Simulation summary

When the (11-20) surface of TaNbC2 (P-6m2) (9.2 Å film) is calculated with MACE-MPA-0 (machine-learned potential), the E_surf is 2.3 J/m^2.

We ran PBEsol on alpha-CsCl (Pm-3m) and found that its V/N is 34 A^3/atom. Measurements on it find a volume of 35.04 Å³/atom (diffraction).

We ran PBE on neutral V_Sc (site 2 of 2) in orthorhombic lanthanum scandium nitride LaSc3N4 (Cmmm, orthorhombic) (periodic cell with 32 atoms) (remark: doubtful: the moment doesn't fit the electron count, so bands are partly filled on this k-mesh) and found that its total spin moment per cell is 0.540 μ_B and its highest spin moment of any atom is 0.101 μ_B.

When Si_N in zinc-blende BN (1 of 27 replaced) is calculated with HSE06 (remark: doubtful), the total spin moment per cell is 1 μ_B.

When Bi substituting for Sb (5-fold site) in SrCu2Sb2 (P4/nmm) (12.5% Bi) is calculated with PBEsol (remark: doubtful), the average DOS within approximately ±0.4 eV of the Fermi level is 0.256 states/eV per atom.

When fluorite-type LuH2(111) (Fm-3m, cubic) (14.5 Å slab) is calculated with PBE, the separation of the film's two opposite outermost atomic planes is 13.29 angstrom and the smallest interatomic separation is 2.089 angstrom.

We ran PBE on orthorhombic In3AlSb2As2 (Pmm2, orthorhombic) and found that its V/N is 31 A^3/atom.

When the (110) surface of ScInN2 (P4/mmm) (6.9 Å film) is calculated with HSE06, the CBM depth below vacuum is 3.7 eV.

When C_B in tetragonal niobium boride Nb3B2 (P4/mbm, tetragonal) (1 of 12 replaced) is calculated with LDA, the average DOS within approximately ±0.4 eV of the Fermi level is 0.300 states/eV per atom.

When Al_Zn (site 3 of 3) in trigonal CdZnSSe (P3m1, trigonal) (1 of 9 replaced) is calculated with PBEsol, the energy of substitution is 0.4 eV.

When orthorhombic BaCl2 (Pnma) is calculated with r2SCAN, the unit-cell parameter a is 7.894 angstrom, the lattice constant b is 4.744 angstrom and the lattice parameter c is 9.465 angstrom. In experiments on it, a = 7.878, b = 4.731, c = 9.415 Å (diffraction, on the paper's own axes).

When neutral H_i in Nb2AlC MAX phase (periodic cell with 32 atoms) is calculated with PBE, the maximum atomic displacement in the host lattice is 0.076 angstrom.

When monoclinic ordered Sn0.5Ge0.5O2 (C2, monoclinic) is calculated with PBEsol, the highest Γ-point phonon frequency of the simulation cell is 897.9 cm-1.

When monoclinic YLaSi2O7 (C2, monoclinic) is calculated with r2SCAN, the ΔH_f is -3.5 eV atom⁻¹.

When orthorhombic scandium tantalum aluminum nitride Sc3Ta3Al2N2 (Amm2, orthorhombic) is calculated with PBEsol, the V/N is 15 A^3/atom.

When the (110) surface of CoPtPdNi (P4mm) (7.5 Å film) is calculated with PBE, the magnetization M is 0.8 Bohr magnetons per atom.